Computed values

SrCa6Sn in P4/mmm, No. 123
functional: DFT (PBEsol)
density: 2.549 g/cm³
mean distance to the nearest neighbour: 3.549 Å
lattice constant a: 5.238 Å
lattice constant c: 10.61 Å
mean distance from the Sn site to its 12 nearest neighbours: 3.566 Å

MoPt2-type CrNi2 in Immm, No. 71
functional: DFT (PBEsol)
density: 8.909 g/cm³
mean distance to the nearest neighbour: 2.439 Å
lattice constant a: 2.445 Å
lattice constant b: 3.525 Å
lattice constant c: 7.327 Å
mean distance from the Cr site to its 12 nearest neighbours: 2.459 Å
measured: a = 2.508 Å (polycrystal, synchrotron XRD, on the paper's own axes)

Hf3SiO8 in Cmmm, Pmmm order
functional: DFT (r2SCAN)
density: 8.578 g/cm³
mean distance to the nearest neighbour: 1.915 Å
lattice constant a: 6.579 Å
lattice constant b: 6.589 Å
lattice constant c: 6.177 Å

ordered LiTa0.5Nb0.5O3 in C2/m, No. 12
functional: DFT (PBE)
density: 5.077 g/cm³
mean distance to the nearest neighbour: 1.982 Å
lattice constant a: 5.099 Å
lattice constant b: 9.726 Å
lattice constant c: 10.29 Å
β of the conventional cell: 100.4 °

AuAsSn2O6 in Pmm2, No. 25
functional: DFT (PBE)
remark: doubtful
density: 7.053 g/cm³
lattice constant a: 4.061 Å
lattice constant b: 8.905 Å
lattice constant c: 3.941 Å

Li4CaCdSn2 in R-3m, No. 166
functional: DFT (PBE)
density: 4.216 g/cm³
mean distance to the nearest neighbour: 2.857 Å
lattice constant a: 4.840 Å
lattice constant c: 24.32 Å
mean distance from the Sn site to its 14 nearest neighbours: 3.196 Å

AuCrS2 in R3m, No. 160
functional: DFT (PBE)
density: 7.135 g/cm³
mean distance to the nearest neighbour: 2.368 Å
lattice constant a: 3.540 Å
lattice constant c: 20.14 Å
mean distance from the Au site to its 5 nearest neighbours: 2.742 Å
measured: a = 3.482, c = 21.463 Å (diffraction)

MnZnPd2 in Pmmm, No. 47
functional: DFT (PBE)
density: 9.380 g/cm³
mean distance to the nearest neighbour: 2.686 Å
lattice constant a: 2.959 Å
lattice constant b: 3.420 Å
lattice constant c: 5.827 Å
mean distance from the Zn site to its 12 nearest neighbours: 2.767 Å

TiBi2AlO6 in R3, No. 146
functional: DFT (PBEsol)
density: 8.428 g/cm³
mean distance to the nearest neighbour: 2.006 Å
lattice constant a: 5.516 Å
lattice constant c: 13.21 Å
mean distance from the Ti site to its 6 nearest neighbours: 2.017 Å

Heusler Ni2CuSb
functional: DFT (PBE)
density: 9.322 g/cm³
mean distance to the nearest neighbour: 2.597 Å
lattice constant a: 5.997 Å
mean distance from the Cu site to its 8 nearest neighbours: 2.597 Å

Al5Co2MnNi2 in P4/mmm, No. 123
functional: DFT (PBEsol)
density: 6.033 g/cm³
mean distance to the nearest neighbour: 2.465 Å
lattice constant a: 2.818 Å
lattice constant c: 14.73 Å
mean distance from the Al site to its 14 nearest neighbours: 2.643 Å

KLuS2 (potassium lutetium sulfide) in R-3m, No. 166
functional: DFT (PBE)
density: 4.588 g/cm³
mean distance to the nearest neighbour: 2.839 Å
lattice constant a: 3.976 Å
lattice constant c: 22.07 Å
mean distance from the K site to its 6 nearest neighbours: 3.190 Å
measured: a = 3.947, c = 21.79 Å (α-NaFeO2 type, X-ray diffraction)

MgInGaO4 in R3m, No. 160
functional: DFT (PBEsol)
density: 5.548 g/cm³
mean distance to the nearest neighbour: 1.987 Å
lattice constant a: 3.344 Å
lattice constant c: 25.30 Å
mean distance from the Mg site to its 4 nearest neighbours: 1.984 Å

ordered GaP0.5Sb0.5 in R3m, No. 160
functional: DFT (PBE)
density: 4.795 g/cm³
mean distance to the nearest neighbour: 2.465 Å
lattice constant a: 4.146 Å
lattice constant c: 20.39 Å
mean distance from the P site to its 4 nearest neighbours: 2.468 Å

Ba2HfVO6 in P4/mmm, No. 123
functional: DFT (PBE)
density: 7.241 g/cm³
mean distance to the nearest neighbour: 2.175 Å
lattice constant a: 4.113 Å
lattice constant c: 8.135 Å
mean distance from the V site to its 6 nearest neighbours: 2.017 Å

Y2Ge2Te5 in P-3m1, P-3m1 order with 43% unlike pairs
functional: rVV10
density: 5.468 g/cm³
mean distance to the nearest neighbour: 2.988 Å
lattice constant a: 4.322 Å
lattice constant c: 36.09 Å